Simulation summary

* CuAuAgIn [Pmm2]: DFT (PBEsol) mean density of states in a window of roughly ±0.2 eV centred on EF 0.320 states/eV per atom
* Mo5CrN6 [C2/m]: DFT (PBEsol) volume per atom 9.7 Å³/atom
* FeSn2 (iron distannide) [Fddd], ISPIN = 1: HSE06 hybrid DFT volume per atom 17.8 Å³/atom [experiment: FeSn2 (I4/mcm): volume 18.97 Å³/atom (diffraction)]
* HfZrAg [I4mm]: WC calculated Eg 0.00 eV
* TaMnAl2 [P4/mmm]: HSEsol (remark: doubtful: it relaxed to a cell whose proportions differ from the given one's by over 8%) compression modulus 118 GPa
* Pd5Cu3 [P4/mmm], on the lattice of Au5Cu3: DFT (PBEsol) mean density of states in a window of roughly ±0.2 eV centred on EF 1.245 states/eV per atom, Voigt–Reuss–Hill shear modulus 37.23 GPa, Young's modulus (Voigt–Reuss–Hill average) 99.64 GPa, second-order elastic constant C11 154.9 GPa, second-order elastic constant C12 62.67 GPa, second-order elastic constant C13 92.44 GPa
* Rb2SnPbAsBi [Cm]: DFT (PBEsol) relative energy taking the P3m1 atomic ordering with 0% unlike-species pairs as zero 2.733 meV atom⁻¹
* Cd2GaBiO6 [R3], lattice parameters set to Mg2GaBiO6 values: HSE06 hybrid DFT calculated smallest direct gap 2.277 eV